GGA-PBEsol predicts that ZnVNb$_6$ (I4/mmm, no. 139) has a bulk modulus K of 175 GPa.
HISS+SOC predicts that SBr (Aea2, no. 41) (P = 6 GPa) has a calculated smallest valence-to-conduction band gap at the same k-point of 3.370 eV.
r²SCAN gives SnMgS$_3$ (Pnma, no. 62) a calculated density of 3.864 g cm⁻³, a ⟨d$_{NN}$⟩ of 2.528 angstrom, an a-axis lattice constant of 6.660 angstrom, a lattice constant b of 9.674 angstrom, a c of 6.382 angstrom and an average distance from the Mg site to its 6 nearest neighbors of 2.708 angstrom.
r²SCAN predicts that ZnIn2SnN4 (I-42m) (remark: doubtful: the gap is so narrow that the bands may be crossed or inverted) has a calculated E$_{gap}$ of 0.11 eV.
DFT-LDA gives ZnHgCd$_2$S$_4$ (P$\bar{4}$m2, no. 115) an atomic volume of 22.7 A^3/atom.
GGA-PBEsol gives Sn$_2$BaO$_3$ (Imma, no. 74) a hole effective mass (harmonic mean over directions) of 0.342 m_e.
GGA-PBEsol predicts that Mg$_4$Se$_3$S (Pm$\bar{3}$m, no. 221) has an atomic volume of 19.5 A^3/atom.
PET-OMAD-S (machine-learned potential) predicts that SnGe$_9$ (Imm2, no. 44) has a bulk modulus K of 59 GPa.
DFT-LDA gives NaCsS$_2$ (Imm2, no. 44) a calculated E$_{gap}$ of 1.38 eV.
GGA-PBEsol predicts that FeMnCa$_4$N$_4$ (Cm, no. 8) (remark: not the ground state) has a magnetic moment per atom of 0.29 Bohr magnetons per atom.
PET-OMAD-S (machine-learned potential) gives AlIn$_2$BAs$_4$ (Amm2, no. 38) a θ$_D$ from elastic constants of 295.3 K.
PET-OMat-S (machine-learned potential) gives CaAu2Sn2 (P21/m) a bulk modulus K of 62 GPa.
HSE predicts that Sc3ZnAlIn (I4/mmm) has a calculated E$_{gap}$ of 0.00 eV.
PET-OMat-S (machine-learned potential) predicts that ZnNaP (P6$_3$/mmc, no. 194) has a modulus of rigidity (Hill average) of 25.07 GPa, a Hill Young's modulus E$_H$ of 62.13 GPa, a ν$_H$ of 0.239, a polycrystalline longitudinal sound velocity of 4.809 km/s, an isotropic aggregate V$_S$ of 2.816 km/s and a θ$_D$ from elastic constants of 337.5 K.
PET-OMat-S (machine-learned potential) predicts that AuMgCsTe$_2$ (Cmme, no. 67) (remark: without LO-TO splitting) has a highest optical phonon frequency at Γ of 269 1/cm.
PET-OMAD-S (machine-learned potential) gives Al$_2$Ga$_2$InP$_5$ (I$\bar{4}$m2, no. 119) a bulk modulus K of 77 GPa.
SCAN+rVV10 predicts that GaS (Pnnm, no. 58) has a calculated smallest valence-to-conduction band gap at the same k-point of 2.483 eV. Experiment gives GaS (P63/mmc) a smallest direct gap of 2.92 eV (modulated reflectance at room temperature).
GGA-PBEsol predicts that V$_3$NbNi$_4$ (I4/mmm, no. 139) has a c$_{33}$ of 353.9 GPa, a c$_{44}$ of 135.1 GPa, a ν$_H$ of 0.336, a polycrystalline longitudinal sound velocity of 6.297 km/s, an isotropic aggregate V$_S$ of 3.129 km/s and a θ$_D$ from elastic constants of 456.0 K.
HSE predicts that Sc$_2$C (P6$_3$mc, no. 186) (remark: doubtful: it includes the strain energy of another functional's geometry) has an E$_f$ of -0.59 eV atom⁻¹.
RS-DDH gives BaWO4 (I41/amd) a calculated smallest valence-to-conduction band gap at the same k-point of 7.664 eV.
HSE gives V$_2$TiCN$_2$ (P3m1, no. 156) a c$_{33}$ of 890.3 GPa, a c$_{44}$ of 173.8 GPa, a max. atomic spin moment m$_s$ of 0.795 μ_B, a ν$_H$ of 0.224, a polycrystalline longitudinal sound velocity of 10.09 km/s and an isotropic aggregate V$_S$ of 6.015 km/s.
HSE predicts that Sr4Zn (I4/m) has an average DOS within approximately ±0.2 eV of the Fermi level of 1.048 states/eV per atom.
rev-vdW-DF2 gives CuInSe$_2$ (R$\bar{3}$m, no. 166) (in the YCuSe$_2$ lattice) an average DOS within approximately ±0.2 eV of the Fermi level of 0.169 states/eV per atom and an average electron speed at the Fermi level of 2.600 10⁵ m/s.
GGA-PBEsol gives AlNi$_4$ZnP (P4/mmm, no. 123) an atomic volume of 11.6 A^3/atom.
DFT-LDA predicts that SnGePb (P3m1, no. 156) has a lowest optical phonon frequency at Γ (imaginary shown as negative) of 17.29 1/cm.
PBEsol+DMFT predicts that Mn$_2$Cd$_3$SeTe$_4$ (I$\bar{4}$m2, no. 119) (remark: not the ground state) has a largest long-lived d-shell local moment in the paramagnetic state of 4.824 μ_B and a max. instantaneous d moment of 4.842 μ_B.
GGA-PBEsol predicts that fluorite-type SrCl$_2$ has an E$_f$ of -2.55 eV atom⁻¹. Experimentally, it has a formation enthalpy of -828.4 kJ/mol (298 K).
HSE06+D3(BJ) predicts that HfTiSe2Te2 (P2/m) (-1% uniaxial strain along [010]) has a calculated E$_{gap}$ of 0.00 eV.
vdW-DF-C09 predicts that Ga$_2$HfMg (P4/mmm, no. 123) has an average DOS within approximately ±0.2 eV of the Fermi level of 0.347 states/eV per atom and an average electron speed at the Fermi level of 7.085 10⁵ m/s.
HSE gives IrLa$_2$ (P$\bar{3}$m1, no. 164) (remark: without LO-TO splitting) a highest optical phonon frequency at Γ of 141 1/cm.
HSE predicts that Al$_2$Sc$_6$O (Fm$\bar{3}$m, no. 225) has an average DOS within approximately ±0.2 eV of the Fermi level of 0.821 states/eV per atom.
HSE gives Ni$_2$PdSc$_3$ (P4/mmm, no. 123) an average DOS within approximately ±0.2 eV of the Fermi level of 0.493 states/eV per atom.